Computed values

[r2SCAN meta-GGA] Ca₅Si₂N₆ (space group C2/m): conduction-band density of states effective mass = 1.93 mₑ, minimum directional electron effective mass = 0.40 mₑ, electron effective mass in the heaviest direction = 14.01 mₑ, splitting between the lowest and next conduction bands at the conduction band minimum = 0.23 eV, m*_DOS,h = 3.00 mₑ, hole effective mass in the lightest direction = 1.07 mₑ
[r2SCAN meta-GGA] Be2SbI (space group I-42d): electronic contribution to the dielectric constant = 7.13
[r²SCAN+rVV10] KMgBr₂Cl (space group Cmcm): cell volume per atom = 26.1 Å³/atom
[rev-vdW-DF2] GeBr₅Cl (space group P1): crystal density = 3.57 g cm⁻³, energy above the convex hull of competing phases = 75 meV atom⁻¹
[r2SCAN meta-GGA] VCuBe4 (space group F-43m): crystal density = 4.31 g cm⁻³, E_coh per atom = 4.00 eV/atom, N(EF) = 0.319 per eV per atom
[harmonic phonons in HSE06 (as a correction to r²SCAN's)] Li5NpO6 (space group C2/m), element: Np: minimum Γ-point optical mode frequency with the HSE06 hybrid functional (imaginary modes negative) = 129 cm^-1, HSE06 highest zone-center phonon frequency without the non-analytical correction = 766 cm^-1, minimum phonon frequency over cell-doubling q-points from HSE06 (negative values denote imaginary frequencies) = 67 cm^-1, frequency of the most unstable phonon mode in HSE06 (negative, or 0 if all modes are stable) = 0 cm^-1, highest HSE06 phonon frequency = 786 cm^-1, mean phonon wavenumber at the HSE06 level = 348 cm^-1
[linear response in PBEsol] thorium hexaboride (ThB₆) (space group Pm3̄m): electron-phonon coupling constant λ = 0.31
[r²SCAN+rVV10] Y₂RuRhI (space group P6₃mc): cell volume per atom = 25.8 Å³/atom
[r²SCAN, averaged at 300 K] MgAl2Te2S2 (space group P-3m1): mean hole effective mass mh* = 1.36 mₑ
[r2SCAN meta-GGA] Cs₂SiSb₂ (space group Ibam): net magnetic moment μ = 0.00 μB per atom
[r2SCAN meta-GGA] KNa₂Ag₃P₂ (space group R3̄m): electronic contribution to the dielectric constant = 9.09, wavenumber of the lowest optical phonon at the Γ point = 53 cm^-1, wavenumber of the highest vibrational mode at the Brillouin zone center with TO–LO splitting = 351 cm^-1, average frequency of the IR-active modes = 96 cm^-1
[r²SCAN+rVV10] As₄Te₃S₃ (space group P2₁/m): heat of formation = 0.00 eV/atom
[r²SCAN+rVV10] K₂SrP₆ (space group P6/mmm): calculated bandgap energy = 1.02 eV
[HSE06 hybrid DFT] BaIn₂Br₄ (space group Pmmn): calculated bandgap energy = 2.08 eV
[r²SCAN+rVV10] TlPdPS₄ (space group P4₂/mcm) (remark: without LO-TO splitting): ω_max(Γ) = 604 cm^-1
[r2SCAN meta-GGA] MgZn12 (space group I4/mmm): bulk modulus K = 84 GPa
[r²SCAN+rVV10] ScNiAs (space group P6̄2m): heat of formation = -1.07 eV/atom
[the free ion's multiplets] ytterbium(II) fluoride (YbF₂) (space group P6̄2m): 300 K effective moment of the f-block ion in the free-ion limit = 0.00 μB
[r2SCAN meta-GGA] KCu₂Se₂ (space group I4/mmm): net magnetic moment μ = 0.00 μB per atom
[G₀W₀@r²SCAN] LiCdBO3 (space group P-6): lowest direct r2SCAN+G0W0 bandgap = 5.11 eV, minimum direct gap minus fundamental gap from G0W0 on top of r2SCAN = 0.36 eV
[r²SCAN+D3] KLi2NbS4 (space group I-42m): net magnetic moment μ = 0.00 μB per atom
[r²SCAN+rVV10, for the best-conducting or the mean polarisation] RhAu₃Sn₄ (space group P2/m): lowest plasmon energy ħω_p (highest-conductivity or averaged polarization) = 12.98 eV
[r2SCAN meta-GGA] RbPtTl (space group P2₁/m): crystal density = 8.20 g cm⁻³, energy above the convex hull of competing phases = -4 meV atom⁻¹, N(EF) = 0.19 per eV per atom
[DFT (PBE)] CaYb₂Ga₂H₂ (space group I4/mmm): crystal density = 6.66 g cm⁻³, E_coh per atom = 2.68 eV/atom, N(EF) = 0.66 per eV per atom
[r2SCAN meta-GGA] LaPaPd₂Si₆ (space group P4mm): crystal density = 7.01 g cm⁻³, energy above the convex hull of competing phases = 69 meV atom⁻¹, E_coh per atom = 5.24 eV/atom, N(EF) = 0.35 per eV per atom
[r2SCAN meta-GGA] La2SbH3 (space group P-3m1): cell volume per atom = 18.6 Å³/atom
[r²SCAN+rVV10] Lu2Ir2Si (space group Immm): net magnetic moment μ = 0.00 μB per atom
[r²SCAN+rVV10] beryllium metaphosphate (BeP₂O₆) (space group I4₁/a): wavenumber of the lowest optical phonon at the Γ point = 34 cm^-1, wavenumber of the highest vibrational mode at the Brillouin zone center with TO–LO splitting = 1389 cm^-1
[r²SCAN, of the electrons alone, at long wavelengths] NaBeBN₂ (space group Ima2): n = 1.933, birefringence = 0.355
[r²SCAN, static, by perturbation theory] Zn₂PCl (space group Pna2₁): static Kurtz–Perry coefficient dKP = 10.82 pm/V, static second-harmonic d coefficient for like polarizations in the most favorable direction = 21.27 pm/V
[r²SCAN+rVV10] rock-salt GaN (space group Fm-3m): heat of formation = -0.27 eV/atom; vs experiment: GaN (P63mc): formation enthalpy = -100 kJ/mol
[r²SCAN+rVV10] PbSeO3 (space group R3m): cell volume per atom = 16.4 Å³/atom; vs experiment: PbSeO3 (P21/m): volume = 16.00 Å³/atom (diffraction)